Calculated properties

MgSO4 [I-4], +1% uniaxial strain along [001] by DFT (PBEsol) (remark: without LO-TO splitting) → top optical phonon 1111 cm-1; vs experiment: unstrained MgSO4 (Pnma): highest zone-centre phonon 1256 cm⁻¹ (powder, Raman spectroscopy)
GaNiTi [#189], -0.5% (10-10) biaxial strain by r2SCAN meta-GGA (remark: without LO-TO splitting) → top optical phonon 274 cm-1
L12 AuAg3 [Pm-3m] by rVV10 (remark: without LO-TO splitting) → top optical phonon 154 cm-1
Cs3PS4 [I-43m] by PET-MAD-S 1.6+D3(BJ) (machine-learned potential) (remark: without LO-TO splitting) → top optical phonon 501 cm-1
Al3AgTi2 [#65], -0.75% (010) biaxial strain by DFT (PBEsol) (remark: without LO-TO splitting) → top optical phonon 349 cm-1
ZrPt2S2Se4 [C2/m] by r2SCAN+rVV10 (remark: without LO-TO splitting) → top optical phonon 342 cm-1
Sb4Se3 [#166], pressure: 3 GPa by rVV10 (remark: without LO-TO splitting) → top optical phonon 187 cm-1
HgHfF6 [R-3] by AM05 (remark: doubtful: it relaxed to a cell whose proportions differ from the given one's by over 8%; without LO-TO splitting) → top optical phonon 613 cm-1
AgPt6Mg [#225] by EAM (force field) (remark: without LO-TO splitting) → top optical phonon 401 cm-1
GdCsO2 [#194] by DFT (PBEsol) (remark: without LO-TO splitting) → top optical phonon 447 cm-1
Al3P2As [#156] by PET-OMat-S (machine-learned potential) (remark: without LO-TO splitting) → top optical phonon 427 cm-1
barium hexafluoroplumbate(IV) [#166] by DFT (PBEsol) (remark: without LO-TO splitting) → top optical phonon 512 cm-1
NbAl [P63/mmc] by r2SCAN meta-GGA (remark: without LO-TO splitting) → top optical phonon 345 cm-1
ZnCuTi2 [#139] by HSE06 hybrid DFT (remark: without LO-TO splitting) → top optical phonon 277 cm-1
CaBa2SbBr2Cl [#123], at the lattice parameters of Sr2CaSbBr2Cl by r2SCAN meta-GGA (remark: without LO-TO splitting) → top optical phonon 187 cm-1
GaNi6Ta [#123] by MACE-MPA-0 (machine-learned potential) (remark: without LO-TO splitting) → top optical phonon 249 cm-1